DFT results

Task: estimate the DFT-PBEsol result for a thin (110)-oriented layer of Sr2Ir (about 8 Å thick).
Answer: work function Φ 2.86 eV

Q: What does DFT (LDA) give for the (111) surface of L12 Mn3Sb (space group Pm-3m) (6.5 Å film)?
A: The work function Φ is 4.26 eV.

Task: estimate the DFT-r2SCAN result for a thin (100)-oriented layer of RbCaSb (about 11 Å thick, with Sr for the outermost Ca).
Answer: VBM depth below vacuum 2.97 eV

Task: estimate the DFT-HSE06 result for monoclinic TiRu2IrCo4 (space group C2/m).
Answer: DOS near EF (about ±0.4 eV) 0.679 states/eV per atom

Q: What does DFT-r2SCAN give for the (11-20) surface of Zr4SnPN2 (space group P-6m2) (6.7 Å film)?
A: The work function Φ is 3.45 eV.

Q: What does r²SCAN+SOC give for tetragonal AgCu4 (space group P4/mmm) (remark: doubtful: it includes the strain energy of another functional's geometry)?
A: The ΔEf is 0.07 eV atom⁻¹.

Task: estimate the DFT (LDA) result for the (100) surface of tetragonal UCu2Si2 (space group I4/mmm) (5.8 Å film).
Answer: work function Φ 4.32 eV

Q: What does DFT-HSE06 give for neutral interstitial carbon in tetragonal Pt5Cu (space group P4/mmm) (24-atom cell, Pt-rich) (remark: doubtful: it includes the strain energy of another functional's geometry)?
A: The formation energy E_f is 1.59 eV.

Task: estimate the DFT-PBEsol result for Pb substituting for In (site 2 of 3) in Sc5In3N8 (space group P4mm) (16.7% Pb) (remark: doubtful).
Answer: net μ_spin per cell 0.101 Bohr magnetons and maximum spin magnetic moment on a single atom 0.022 Bohr magnetons

Q: What does DFT-PBEsol give for a neutral silicon-site vacancy in rhombohedral Ca2Ir3Si (space group R-3m) (24-atom cell, from the pure elements)?
A: The formation energy E_f is 3.58 eV.

Experimentally, RhSn4 (P3121) has a Debye temperature of 270 K (single crystal, calorimetric, low-temperature specific heat).
Task: estimate the DFT-PBEsol result for RhSn4 (space group Ccce).
Answer: Debye temperature ΘD from the average sound velocity 231.3 K

Q: What does DFT-r2SCAN give for the (110) surface of orthorhombic CaLaNiCu (space group Amm2) (4.3 Å film)?
A: The DOS near EF (about ±0.2 eV) is 0.926 states/eV per atom.

Q: What does DFT-PBEsol give for the (10-10) surface of hexagonal URhIn (space group P-62m) (12.3 Å film)?
A: The work function Φ is 3.38 eV.

Q: What does DFT-r2SCAN give for triclinic Sr4Ca4MgAg3 (space group P1)?
A: The average distance d_avg from Mg to the 8 nearest atoms is 3.400 Å.

Q: What does GAM give for tetragonal HfNbAg (space group P4/nmm)?
A: The ΔEf is 0.03 eV atom⁻¹.

Task: estimate the SCAN+rVV10 result for rhombohedral Sr3CaHf4Sb8 (space group R-3m).
Answer: DOS near EF (about ±0.4 eV) 0.216 states/eV per atom

Task: estimate the DFT-PBEsol result for a neutral Mn vacancy in CaMn4Al8 (space group I4/mmm) (26-atom cell).
Answer: DOS near EF (about ±0.4 eV) 0.741 states/eV per atom, spin polarisation near the Fermi level -4.53 %, net μ_spin per cell 1.192 Bohr magnetons and maximum spin magnetic moment on a single atom 0.769 Bohr magnetons

Task: estimate the DFT-r2SCAN result for a neutral hafnium-site vacancy in cubic HfCo5 (space group F-43m) (24-atom cell, Co-rich).
Answer: formation energy E_f 3.10 eV

Q: What does DFT-r2SCAN give for TaRu6Ga5 (space group Cmmm)?
A: The length of lattice vector a is 4.292 Å, the b-axis lattice constant is 12.80 Å, the c-axis length is 6.056 Å, the density is 11.34 g/cm3, the mean nearest-neighbor separation is 2.593 Å and the smallest interatomic separation is 2.568 Å.

Task: estimate the N12 result for the (100) surface of tetragonal YCuBi2 (space group P4/nmm) (6.7 Å film).
Answer: calculated band gap 0.00 eV

Q: What does DFT-r2SCAN give for hexagonal HgZnSTe (space group P63mc)?
A: The length of lattice vector a is 4.268 Å and the c-axis length is 13.80 Å.

Task: estimate the DFT-r2SCAN result for a substitutional germanium impurity at the tin site in tetragonal SrMg2SnSi (space group I4mm) (1 in 5).
Answer: DOS near EF (about ±0.4 eV) 0.292 states/eV per atom

Task: estimate the optB88-vdW result for a neutral selenium-site vacancy (site 5 of 8) in triclinic Nb2WMoSe8 (space group P1) (24-atom cell, from the pure elements) (remark: doubtful: it includes the strain energy of another functional's geometry).
Answer: formation energy E_f 2.44 eV

Q: What does mTASK give for a neutral Mg vacancy in MgTi2Sn (space group P4/mmm) (32-atom cell)?
A: The DOS near EF (about ±0.4 eV) is 0.732 states/eV per atom.